Computed values

When cubic SnZnPt2 [F-43m] is calculated with r²SCAN, the calculated band gap is 0.00 eV.

We ran LDA on monoclinic InBAl2As4 [Pm] and found that its V/N is 20.9 A^3/atom.

When orthorhombic MoNb [Cmmm] is calculated with SCAN, the V/N is 16.6 A^3/atom.

When monoclinic InAlSc2Y2N6 [P2/m] (-4.5% biaxial strain in the (001) plane, other dimensions held) is calculated with PET-OMAD-S+D3(BJ) (machine-learned potential), the strain energy Es is 80.32 meV/atom and the average in-plane normal stress (+ tensile, − compressive) is -26.61 GPa.

We ran r²SCAN on monoclinic Hf2W3Si10 [C2/m] and found that its crystallographic density Dx is 9.144 g cm⁻³, its average nearest-neighbor distance ⟨dNN⟩ is 2.617 angstrom, its a-axis lattice constant is 20.24 angstrom, its lattice parameter b is 4.617 angstrom, its unit-cell parameter c is 4.649 angstrom and its conventional unit cell angle β is 96.18 °.

We ran HSE06 on NaCaSb [P4/nmm] and found that its calculated band gap is 1.56 eV.

When cubic TiLaO3 [Pm-3m] is calculated with PBEsol, the V/N is 11.9 A^3/atom. As measured, TiLaO3 (Pm-3m) has a volume of 12.05 Å³/atom (diffraction).

We ran PET-OMAD-S (machine-learned potential) on In3AlN4 [Cm] (+0.75% biaxial strain in the (001) plane) and found that its V/N is 14.2 A^3/atom.

We ran SCAN on a sheet of PdPtSe2S2 and found that its conduction band minimum below the vacuum level is 4.05 eV.

We ran revPBE on hexagonal CdPd [P-6m2] (on the lattice of AgCd) and found that its bulk elastic modulus is 53 GPa.

When rhombohedral Ta2CS [R-3m] is calculated with PBEsol, the a-axis lattice constant is 3.234 angstrom, the unit-cell parameter c is 17.85 angstrom, the crystallographic density Dx is 12.51 g cm⁻³, the average nearest-neighbor distance ⟨dNN⟩ is 2.287 angstrom, the shortest center-to-vertex distance in the C coordination polyhedron is 2.169 angstrom and the longest C bond length in the first coordination shell is 2.169 angstrom.

We ran WC on cubic AlLaO3 (+2.25% shear strain between [001] and [110]) (remark: without LO-TO splitting) and found that its highest phonon wavenumber at q = 0 (without LO–TO splitting) is 698 1/cm.

We ran r²SCAN on rhombohedral ErLaPAs [R3m] (+1.5% uniaxial strain along [0001]) (remark: doubtful) and found that its density of states within about 0.2 eV of the Fermi energy is 1.257 states/eV per atom and its near-EF spin polarization is -90.07 %.

We ran PBE+U on orthorhombic FeTl3K2O4 [Ibam] and found that its a-axis lattice constant is 6.503 angstrom, its lattice parameter b is 14.16 angstrom and its unit-cell parameter c is 12.26 angstrom.

When cuprite-type Ag2O (+1.6% biaxial strain in the (110) plane) is calculated with r²SCAN, the frequency of the lowest Γ-point optical mode (negative values denote imaginary frequencies) is 43.58 1/cm.

When 8H-ZnS is calculated with BLYP+D3, the V/N is 19.6 A^3/atom. Measurements on it find a volume of 19.71 Å³/atom (8-layer polytype, diffraction).

We ran PBE+U on Ba2MnCu2O5 [Cmmm] and found that its formation enthalpy is -1.94 eV atom⁻¹.

We ran PBE on monoclinic TaHfC2 [P2/m] and found that its mean Hf-site bond distance (CN = 6) is 2.300 angstrom.

We ran PET-OMat-S (machine-learned potential) on monoclinic Sn3Hg3Ni4 [P2/m] (+1.5% biaxial strain in the (001) plane) and found that its V/N is 18.6 A^3/atom.

When trigonal Bi2Mg2Yb [P-3m1] (+1.2% biaxial strain in the (0001) plane) is calculated with PBE, the frequency of the lowest Γ-point optical mode (negative values denote imaginary frequencies) is 55.08 1/cm.

When orthorhombic Zn3MgO4 [Pmm2] (+1.5% biaxial strain in the (001) plane) is calculated with PBE, the frequency of the lowest Γ-point optical mode (negative values denote imaginary frequencies) is 103.7 1/cm.

When rhombohedral AlInPAs [R3m] is calculated with HSE06@PBE, the calculated minimum direct band gap is 1.964 eV.

We ran PBE on monoclinic Zn2SeTe [Pm] (-1.5% biaxial strain in the (001) plane) and found that its effective mass of electrons is 0.10 m₀.

When rhombohedral AgNaClBr [R3m] (+2% biaxial strain in the (0001) plane) is calculated with HSE06@PBE, the calculated minimum direct band gap is 3.616 eV.